Calculated properties

ZrPd5In (P4/mmm); MACE-MPA-0 (machine-learned potential); formation energy per atom: -0.6 eV atom⁻¹
intermetallic TaIrCu4 (F-43m, #216); r²SCAN; volume per atom: 13 Å3/atom
LaWO4 (lanthanum tungsten oxide) (Cmmm, #65); PBEsol+U+SOC; average DOS within approximately ±0.2 eV of the Fermi level: 0.402 states/eV per atom
Ga2AlP3 (gallium aluminum phosphide) (F222, #22); r²SCAN (remark: doubtful: it includes the strain energy of another functional's geometry); formation energy per atom: 0.0 eV atom⁻¹
BaCaTi2O6 (barium calcium titanium oxide) (P4/mmm, #123); GGA-PBEsol; volume per atom: 12 Å3/atom
CSi7 (P-4m2, #115); WC; average DOS within approximately ±0.2 eV of the Fermi level: 0.053 states/eV per atom
NbW4CrN6 (niobium tungsten chromium nitride) (P-6m2, #187), antiferromagnetic order between adjacent (0001) planes; HSE (remark: doubtful: the cells may be in different spin or electronic states, so their differences needn't come from the stated change); energy referenced to the state obtained from a ferromagnetic (FM) initial guess: 1.69 meV per Cr atom
CaAgTeF (P4/nmm), -1% uniaxial strain along [001]; AM05; electron band mass: 0.21 m0
tin(IV) fluoride (C2/c, #15), external pressure of 1 GPa; r2SCAN+D3(BJ); volume per atom: 11 Å3/atom; vs experiment: SnF4 (I4/mmm) at ambient pressure: volume 13.01 Å³/atom (diffraction)
krypton (P63/mmc, #194), external pressure of 4 GPa; CHGNet 0.3.0+D3(BJ) (machine-learned potential); volume per atom: 28 Å3/atom
stannite Ag2ZnSiSe4 (I-42m, #121), -1% equibiaxial strain in (001); GGA-PBEsol; volume per atom: 23 Å3/atom
CdSnSTe (Pm, #6); PET-OMat-S (machine-learned potential); volume per atom: 29 Å3/atom